Formula & Symmetry & System & Method & Remark & Result & experiment \\
\hline
TiTaN2 & Pmmn & - & LDA & - & density of states within about 0.2 eV of the Fermi energy 0.393 states/eV per atom & - \\
Cd4Zn3S6Se & R3m & at 1 GPa & HSE06 & - & volume 23.1 Å^3/atom & - \\
Fr$_{2}$AgAsCl$_{6}$ & #225 & +2.4% biaxial strain in the (001) plane & r2SCAN & - & density 4.697 g/cm3; mean NN distance 2.776 angstrom; shortest Ag–X distance (X in the first shell) 2.619 angstrom; distance from Ag to its farthest first-shell neighbor 2.846 angstrom; (001) out-of-plane strain -2.130 % & - \\
Ba2ZrTiO6 & Fm-3m & - & RPA@r²SCAN & - & formation energy from the elements -3.48 eV atom⁻¹ & - \\
FeScF$_{6}$ & #148 & - & PBEsol & without LO-TO splitting & top zone-centre optical mode 631 cm⁻¹ & - \\
ScRu$_{6}$P$_{4}$ & #187 & - & PBEsol & - & density of states within about 0.4 eV of the Fermi energy 0.467 states/eV per atom & - \\
ordered Ge$_{0.5}$Si$_{1.5}$C$_{3}$ & #8 & at 10 GPa & v2-sregTM & - & density of states within about 0.2 eV of the Fermi energy 0.147 states/eV per atom & - \\
CuPdAu$_{7}$ & #149 & - & r2SCAN & - & density 17.16 g/cm3; mean NN distance 2.803 angstrom; a 4.985 angstrom; c lattice constant 6.964 angstrom; mean Pd–neighbor distance (12 nearest neighbors) 2.845 angstrom; mean Cu–neighbor distance (12 nearest neighbors) 2.838 angstrom & - \\
NaK$_{2}$P & #225 & - & BEEF-vdW & - & formation energy from the elements -0.11 eV atom⁻¹ & - \\
ordered Sn$_{0.1}$Ge$_{0.3}$Si$_{0.6}$ & #44 & - & rev-vdW-DF2 & doubtful: it includes the strain energy of another functional's geometry & formation energy from the elements 0.06 eV atom⁻¹ & - \\
ordered Hg$_{0.5}$Cd$_{0.5}$Se$_{0.5}$Te$_{0.5}$ & #24 & - & PET-OMAD-S (machine-learned potential) & without LO-TO splitting & top zone-centre optical mode 174 cm⁻¹ & - \\
LaCuGa & #44 & - & HISS & - & theoretical bandgap energy 0.00 eV & - \\
ordered Sc$_{0.5}$Ga$_{0.25}$Al$_{0.25}$N & #123 & - & PET-OMat-S+D3(BJ) (machine-learned potential) & - & volume 10.2 Å^3/atom & - \\
α-WP$_{2}$ & - & +1.5% uniaxial strain along [100] & PBEsol & - & volume 14.5 Å^3/atom & unstrained WP2 (C2/m): volume 14.60 Å³/atom (diffraction) \\
Rb2Li2SSe & P4mm & on the lattice of K2Li2SSe & PBEsol & - & mean NN distance 2.757 angstrom; average distance from the Rb site to the atoms in its nearest-neighbour shell 3.389 angstrom & - \\
YTlGeCl$_{6}$ & #149 & - & mBEEF & - & formation energy from the elements -1.75 eV atom⁻¹ & - \\
HfNb$_{2}$Mo$_{3}$ & #65 & on the lattice of TiNb2Mo3 & PBEsol & without LO-TO splitting & top zone-centre optical mode 254 cm⁻¹ & - \\
BeCd3Se4 & I-42m & - & GW (G0W0@r²SCAN) & - & theoretical E$_{g}$ (direct) 2.219 eV & - \\
MgScRu & #189 & - & MACE-MPA-0 (machine-learned potential) & - & formation energy from the elements -0.24 eV atom⁻¹ & - \\
SrMg2O3 & Immm & - & MACE-MPA-0+D3(BJ) (machine-learned potential) & - & volume 12.2 Å^3/atom & - \\
K$_{2}$SnHfSe$_{4}$ & #10 & +1.12% shear strain between [100] and [010] & r2SCAN & - & mean NN distance 2.875 angstrom; shortest Hf–X distance (X in the first shell) 2.667 angstrom; distance from Hf to its farthest first-shell neighbor 2.756 angstrom & - \\
LuSF & #63 & - & DD-RSH-CAM+SOC & - & theoretical bandgap energy 3.94 eV & - \\
HgGaAlTeSe$_{3}$ & #1 & - & r2SCAN & - & mean Se–neighbor distance (3 nearest neighbors) 2.514 angstrom & - \\
YScAl$_{4}$ & #216 & - & SOGGA & - & frequency of the lowest Γ-point optical mode (negative values denote imaginary frequencies) 179.4 cm⁻¹ & - \\